Calculated properties

compound, space group, case, theory, remark, result, expt.
Cs2TeI4Cl2, No. 139, -, DFT (PBEsol), doubtful, hole mass (harmonic mean over directions) 0.679 m_e, -
ordered RuGe0.5Sn0.5, No. 123, -, optB86b-vdW, -, volume 15.2 Å³/atom, -
CuAl, No. 62, at the lattice parameters of AuAl, hybrid DFT (HSE06), -, lowest optical phonon at the zone centre (negative if imaginary) 45.17 cm⁻¹, -
Mg4ZnSe5, R3m, -, DFT (r2SCAN), -, hole mass (harmonic mean over directions) 0.531 m_e, -
Sc4PS3, Pm-3m, -, LAK, doubtful: it includes the strain energy of another functional's geometry, energy of mixing from ScS and ScP in the Fm-3m structure -43.06 meV/atom, -
SrSbAs, No. 63, at the lattice parameters of SrBiAs, MS-B86bl, doubtful, density of states within about 0.2 eV of the Fermi level 0.317 states/eV per atom, -
D019 Ti3Ga, P63/mmc, -, PET-OMat-S (machine-learned potential), -, volume 16.4 Å³/atom, volume 16.54 Å³/atom (diffraction)
Sr3SeTe2, No. 164, -, MS0, -, volume 35.8 Å³/atom, -
Ag3InGa2O6, C2/m, -, DFT (r2SCAN), -, mean electron effective mass 0.33 m_e, -
BaCuSn3, I4mm, -, optB88-vdW, -, calculated band gap 0.00 eV, -
Ca2LaNbO6, No. 146, under 16 GPa, DFT (PBEsol), without LO-TO splitting, highest zone-center phonon frequency 770 cm-1, -
TiRhCu2, No. 139, -, DFT (r2SCAN), -, "resistivity times mean free path, ρλ (in the basal plane) 11.63 10⁻¹⁶ Ω m²; resistivity times mean free path, ρλ (along c) 27.09 10⁻¹⁶ Ω m²", -
ZrSe2, No. 166, -, r2SCAN+D3(BJ), -, calculated band gap 0.56 eV, "ZrSe2 (P-3m1): optical gap 1.2 eV (nominal composition, actually Se-deficient, optical measurements)"
SrPtH4, Immm, -, DFT (PBEsol), -, static dielectric constant 12.4, -
Zr2B, No. 166, -, DFT (r2SCAN), without LO-TO splitting, highest zone-center phonon frequency 735 cm-1, -
Cs2RhClBr5, No. 107, -, DFT (r2SCAN), -, bulk modulus 12 GPa, -